crystal  space group  system  lab value  functional  remark  result
As1 Fe1 Pd1  P4/nmm  cell parameters taken from FePdP  -  revTPSS  -  589 nm reflectivity 48.53 %; n(589 nm) 3.109; 589 nm extinction coefficient 2.698; n(193 nm) 2.033; 193 nm extinction coefficient 1.852
ordered Ge₀.₈Si₀.₂C  Cm  -  -  revTPSS  -  electronic density of states near the Fermi level (within about 0.2 eV) 0.122 states/eV per atom
ZrTiTa12W2  Fm-3  +3% uniaxial strain along [110], other dimensions held  -  DFT-PBEsol  -  calculated E_gap 0.00 eV
Hf4 N2 O5  I4cm  -  -  MACE-MPA-0 (machine-learned potential)  -  heat of formation -3.10 eV/atom
La3 Ni2 S6  I4/mmm  -  -  DFT (LDA)  -  calculated E_gap 0.00 eV
Tl2HgSnS4  C2  -  -  DFT-HSE06  -  calculated E_gap 2.32 eV
Au1 Ba1 Mg1 Si2  I-4m2  -  -  AM05  -  electronic density of states near the Fermi level (within about 0.2 eV) 0.283 states/eV per atom
CaMn2NP  Cmcm  -  -  WC  -  net magnetization 0.41 μ_B/atom
Mg1 O4 Sr1  C2  -  -  DFT-PBEsol  -  static relative permittivity 8.9
B2 Ce3 N3 Ni2  I4/mmm  +0.5% (001) biaxial strain  -  HISS  -  calculated E_gap 0.00 eV
Au1 In4 La12 Pd1  P-62m  -2.25% (0001) biaxial strain  -  DFT-r2SCAN  -  a 8.889 Å; c-axis lattice parameter 8.356 Å; mass density 7.056 g/cm^3; average nearest-neighbor distance 3.222 Å; minimum first-shell coordination distance d_min of In 3.388 Å; maximum first-shell bond length around indium 3.878 Å
Cs2BaCdAs2  Pccm  -  -  DFT-HSE06  -  calculated E_gap 1.11 eV
Mg2Zn3S5  I-4m2  -  -  DFT-r2SCAN  -  hole effective mass mh* harmonically averaged over directions 0.551 m₀
Pd7GeSi6  P4/mmm  -  -  DFT-r2SCAN  -  calculated E_gap 0.00 eV
As1 Hg1 Sb1  P3m1  -  -  AM05  -  calculated E_gap 0.00 eV
Sr4As2ClBr  Imma  -  -  HSEsol  -  calculated E_gap 1.22 eV
Sn5S4Se6  C2/m  -  SnS0.8Se1.2 (alloy, P-3m1): band gap 1.53 eV (300 K, piezoreflectance)  mTASK  -  calculated E_gap 1.74 eV
InGaZnO4  R3m  +4.5% shear strain between [11-20] and [1-100]  unstrained InGaZnO4 (R-3m): band gap 3.5 eV (single crystal)  TPSSh  -  calculated E_gap 2.23 eV
ordered In₀.₇₅Ga₀.₂₅TaO₄  C2  -  -  DFT-PBEsol  -  hole effective mass mh* harmonically averaged over directions 2.191 m₀
ordered Al₀.₅Ga₀.₅  R-3m  -  -  DFT-HSE06  -  mean atomic volume 17.1 A^3/atom
Cr1 Fe6 Ni7  P4/mmm  under an applied pressure of 1.5 GPa  -  PBEsol+DMFT  -  calculated E_gap 0.00 eV
La6As2SbBi3  C2/m  -  -  optB88-vdW  -  calculated E_gap 0.00 eV
Al2 In1 Lu1 O6  P4/mmm  cell parameters taken from LuBiAl₂O₆  -  HISS  -  calculated Eg^dir 1.609 eV
Ge1 S10 Sb6  R-3m  -  -  r2SCAN+rVV10  -  a 3.878 Å; c-axis lattice parameter 92.99 Å; mass density 4.623 g/cm^3; average nearest-neighbor distance 2.692 Å; minimum first-shell coordination distance d_min of Ge 2.705 Å; maximum first-shell bond length around germanium 2.705 Å
Bi1 S4 Ta1  Pnna  -  -  DFT-HSE06  -  photon energy at which the absorption coefficient reaches 10 μm⁻¹ 1.451 eV; 589 nm reflectivity 51.02 %; n(589 nm) 4.747; 589 nm extinction coefficient 2.396; n(193 nm) 1.634; 193 nm extinction coefficient 1.775
Ga1 Mn3  Pm-3m  -  Ga1 Mn3 (tetragonal D0_22, I4/mmm): saturation moment per atom 0.25 μB (approximate value)  AM05+SOC  -  net magnetization 2.24 μ_B/atom
Bi1 Cu2 O2 Se2 Y1  Cmm2  ordered variant in Cmm2  -  SevenNet-0 (machine-learned potential)  -  bulk modulus 75 GPa
As2 In5 N2 P1  R3m  -  -  DFT-r2SCAN  -  electronic density of states near the Fermi level (within about 0.2 eV) 0.077 states/eV per atom
SnBeS2  R-3m  at 1.5 GPa  -  PET-MAD-S 1.6 (machine-learned potential)  -  mean atomic volume 17.5 A^3/atom
Cu2 Ir1 Ni2  Imm2  -  -  SCAN+rVV10  doubtful: it includes the strain energy of another functional's geometry  heat of formation 0.11 eV/atom
WC-type vanadium(IV) carbide  -  -  VC (Fm-3m): volume 9.14 Å³/atom (diffraction)  DFT-PBEsol  -  mean atomic volume 9.1 A^3/atom
Lu2Ge2O5  P-3m1  on the lattice of Sc2Ge2O5  -  r2SCAN+rVV10  doubtful: the k-mesh, or the interpolation on it, may be too coarse  photon energy at which the absorption coefficient reaches 10 μm⁻¹ 2.555 eV